Relaxed structures from a DFT study of InSb (F-43m) with Se on 6.25% of the Sb sites (9.0×10²⁰ cm⁻³); periodic array of neutral dopants, at the undoped r2SCAN+rVV10 lattice

They can include metastable forms, forms that only their symmetry keeps from distorting, and reference structures, such as a clean host or a free molecule. Many lattices were held, and may come from another functional.

A doped cell (In16Sb15Se), relaxed in r2SCAN on the undoped crystal's lattice:
{"group": "I-43m", "cell": {"a": 13.041}, "sites": [["In", "8c", 0.1233, 0.1233, 0.8767], ["In", "24g", 0.1245, 0.3743, 0.6257], ["Sb", "6b", 0, 0, 0.5], ["Sb", "24g", 0.0011, 0.2489, 0.2489], ["Se", "2a", 0, 0, 0]]}
